* CrO2 (space group I4/m): r2SCAN+rVV10 incompressibility 136 GPa; vs observed: CrO2 (P42/mnm): bulk modulus 235 GPa (powder, high-pressure X-ray diffraction)
* Mo1 N3 V2 (space group No. 189): DFT (r2SCAN) modulus of rigidity 258 GPa, Young's modulus (Y) 625 GPa
* Mg1 Na3 P1 (space group No. 129): DFT (r2SCAN) modulus of rigidity 10 GPa, Young's modulus (Y) 26 GPa
* Li1 N4 Ti1 V1 Zn1 (space group No. 7), (1 2 -1)-oriented surface: DFT (r2SCAN) γ_surf 1.1 J m⁻²
* Tl2Hg3Cd3Sn2As2Se12 (space group C2): r2SCAN+rVV10 volume per atom 29 Å³ per atom
* Ag4 Mn3 O8 (space group No. 213): DFT (r2SCAN) maximum on-site magnetic moment 2.59 μB, μ_0M_s 0.57 T, FM stabilisation energy against the most favourable competing order 4 meV per magnetic atom
* Mn2Si (space group P-62m): DFT (r2SCAN) modulus of rigidity 77 GPa, Young's modulus (Y) 197 GPa
* CuHg2AlTe4 (space group Pmn21): strained cells' levels (r2SCAN, without spin-orbit coupling) electron deformation potential 6.2 eV
* Bi2 Pb2 Pd1 (space group No. 129): anisotropic Eliashberg theory in PBEsol, with spin-orbit coupling anisotropic Eliashberg Tc with SOC 5.5 K
* CaRe2O8 (space group P-3): hybrid DFT (HSE06) calculated energy gap 5.8 eV
* O2 Ti1 (space group No. 60): an independent-particle absorption spectrum (r2SCAN, shifted to HSE06's gap) calculated absorption onset offset E_onset − Eg 0.17 eV, birefringence Δn at 589 nm 0.108, index of refraction at 589 nm 2.54; vs observed: O2 Ti1 (anatase, I41/amd): refractive index 2.55 (in air); O2 Ti1 (rutile, P42/mnm): size of the birefringence 0.287 (visible)
* Ba1 Ge1 Hg1 Se4 (space group No. 40): AMSET (r2SCAN's bands fitted to HSE06's, with spin-orbit coupling) p-type carrier mobility at 300 K computed with AMSET 9 cm²/Vs, AMSET thermopower at 300 K for 10¹⁹ cm⁻³ hole doping 299 μV/K, second-best-axis μp at 300 K computed with AMSET 7 cm²/Vs, 1/τ_POP (holes, pure crystal, 300 K) 237.5 per ps, polar optical phonon (POP) fraction of intrinsic hole scattering at 300 K 99 %, σ (p = 10¹⁹ cm⁻³, 300 K, AMSET) 36 S/cm
* half-Heusler TiCoSb: DFT (r2SCAN) volume per atom 17 Å³ per atom
* TiV2O7 (space group Pa-3): r2SCAN+U+rVV10 volume per atom 16 Å³ per atom
* K4 O5 Te1 (space group No. 2): G0W0 from r2SCAN G0W0 quasiparticle lifetime of electrons 15 eV above the conduction band minimum 2.53 fs
* As4 Ga2 Mg1 Sn1 (space group No. 82): r2SCAN+rVV10 enthalpy of formation -0.4 eV atom⁻¹
* HgZnSeS (space group R3m): r2SCAN+rVV10 lattice thermal conductivity along the a axis at 300 K from the Boltzmann transport equation with r2SCAN 2.06 W/m·K, κ_lat,b (300 K, BTE, r2SCAN) 2.06 W/m·K, c-axis κ_lat at 300 K from first-principles Boltzmann transport (r²SCAN) 0.98 W/m·K, Λ50 at 300 K (phonon BTE, r2SCAN) 11.1 nm, isotopically pure average lattice thermal conductivity at 300 K (r2SCAN, BTE) 1.73 W/m·K, four-phonon contribution to the total scattering rate of heat-carrying phonons at 300 K (BTE, r2SCAN) 35.8 %
* As2 Be1 (space group No. 15): DFT (r2SCAN) D_calc 4.65 g cm⁻³, energy above the convex hull of competing phases -137 meV per atom, cohesive energy Ec 3.42 eV atom⁻¹
* B3 Nb1 O13 Ti3 (space group No. 146): r2SCAN, for one domain at 0 K absolute c-axis piezoelectric strain coefficient d33 0.5 pC/N
* Ir1 Rh1 Se3 (space group No. 29): hybrid DFT (HSE06) calculated energy gap 0.4 eV
* As2TeO8 (space group P21/c): r2SCAN+rVV10 enthalpy of formation -1.1 eV atom⁻¹
* Ag3 Au1 Cu8 O6 (space group No. 2), (1 1 3)-oriented surface: r2SCAN+U γ_surf 0.4 J m⁻²
* Ge1 Hf1 Ir2 Li2 Si1 Ti1 (space group No. 160): DFT (r2SCAN) volume per atom 14 Å³ per atom
* SbSiSe3 (space group P21/c): HSE06+D3 net magnetization 0.0 μB/atom